R8 Si (space group R-3) (+0.5% uniaxial strain along [0001]) was studied in PBE, where its V/N equals 18 A^3/atom. Measurements on unstrained Si (Fd-3m) find a volume of 20.02 Å³/atom (298 K, diffraction).

C15 MgZn2 (space group Fd-3m) was studied in LDA, where its V/N equals 15 A^3/atom. In experiments on MgZn2 (P63/mmc), the volume is 16.23 Å³/atom (diffraction).

TaNbCN (space group R-3m) (R-3m order with 38% unlike pairs) was studied in PBEsol, where its V/N equals 11 A^3/atom.

Within LDA, Pb2ZrTiO6 (space group I4mm) is found to have a V/N of 13 A^3/atom.

Within PET-OMat-S (machine-learned potential), ordered Ta1.5Nb0.5CN (space group P3m1, trigonal) (+1% uniaxial strain along [0001]) is found to have a V/N of 14 A^3/atom.

Within PBE, pyrochlore Y2Hf2O7 is found to have a V/N of 13 A^3/atom.

ZnO (space group P4_2/mnm, tetragonal) (+2% uniaxial strain along [001]) was studied in SevenNet-l3i5 (machine-learned potential), where its V/N equals 13 A^3/atom. In the lab, unstrained ZnO (P63mc) shows a volume of 11.90 Å³/atom (298 K, diffraction).

Within PET-OMAD-S (machine-learned potential), TiRh3 (space group Pm-3m) is found to have a V/N of 14 A^3/atom. As measured, it has a volume of 13.96 Å³/atom (diffraction).

Within LDA, LaAgOSe (space group P3m1) is found to have a V/N of 22 A^3/atom.

NbSn3S8 (space group Pm, monoclinic) was studied in rev-vdW-DF2, where its V/N equals 23 A^3/atom.

TiMoN (space group F222, orthorhombic) was studied in SevenNet-l3i5 (machine-learned potential), where its V/N equals 12 A^3/atom.

Within EAM (force field), Fe2Pt3Ni3 (space group P-4m2) is found to have a V/N of 12 A^3/atom.

Within r2SCAN+D3(BJ), ordered Al2CTe0.5Se0.5 (space group R3m, rhombohedral) is found to have a V/N of 18 A^3/atom.

Within MEAM (force field), Co3Pd (space group Imm2) (-2% uniaxial strain along [100]) is found to have a V/N of 12 A^3/atom.

Within LDA, ordered Cs0.5K0.5F (space group P4/mmm, tetragonal) is found to have a V/N of 21 A^3/atom.

Within PBEsol, Cs2FI (space group R-3m, rhombohedral) (at 1.5 GPa) is found to have a V/N of 35 A^3/atom.

ordered SnS0.5Se0.25Te0.25 (space group Cmmm, orthorhombic) was studied in PBE, where its V/N equals 28 A^3/atom.

NiAs-type AlAs (space group P6_3/mmc, hexagonal) was studied in PBE+D3(BJ), where its V/N equals 18 A^3/atom. Experimentally, AlAs (F-43m) has a volume of 22.67 Å³/atom (diffraction).

NbCoAl2 (space group I-4m2, tetragonal) was studied in PET-OMat-S (machine-learned potential), where its V/N equals 15 A^3/atom.

Within SevenNet-l3i5 (machine-learned potential), HfO2 (space group Pbcn, orthorhombic) is found to have a V/N of 12 A^3/atom. In experiments on HfO2 (P21/c), the volume is 11.53 Å³/atom (diffraction).

Na2CuScF6 (space group Fm-3m) was studied in PBE, where its V/N equals 15 A^3/atom.

Within Tersoff (force field), ordered Ge0.625Si0.375 (space group P3m1, trigonal) (-0.5% uniaxial strain along [11-20]) is found to have a V/N of 22 A^3/atom.

3C-SiC (space group F-43m) was studied in PBE, where its V/N equals 11 A^3/atom. Measurements on it find a volume of 10.35 Å³/atom (diffraction).

γ-Fe was studied in PET-OMat-S (machine-learned potential) (remark: not the ground state), where its V/N equals 10 A^3/atom. Experiment gives it a volume of 11.89 Å³/atom (diffraction).

Within r2SCAN, ordered W0.5Mo0.5Ge0.75Si1.25 (space group Amm2, orthorhombic) is found to have a V/N of 14 A^3/atom.

Within SevenNet-l3i5 (machine-learned potential), Sc5InN6 (space group C2/m, monoclinic) (-0.5% biaxial strain in the (001) plane) is found to have a V/N of 12 A^3/atom.

Within PET-OMat-S (machine-learned potential), Tl4GaAlSb6 (space group Pm) is found to have a V/N of 36 A^3/atom.

Within PBE, ordered InAs0.5Sb0.5 (space group P-4m2, tetragonal) is found to have a V/N of 33 A^3/atom.

Within PBE+D3(BJ), ZrSnS4 (space group P-3m1, trigonal) is found to have a V/N of 22 A^3/atom.

thortveitite-type In2Si2O7 (-2.4% uniaxial strain along [100]) was studied in PBEsol, where its V/N equals 12 A^3/atom. In experiments on unstrained In2Si2O7 (C2/m), the volume is 11.89 Å³/atom (300 K, diffraction).

rock-salt GeSe (space group Fm-3m) was studied in r2SCAN, where its V/N equals 22 A^3/atom. In experiments on GeSe (Pnma), the volume is 22.91 Å³/atom (diffraction).

Within SevenNet-0 (machine-learned potential), WMo2Si6 (space group C222, orthorhombic) (+1.5% biaxial strain in the (010) plane) is found to have a V/N of 14 A^3/atom.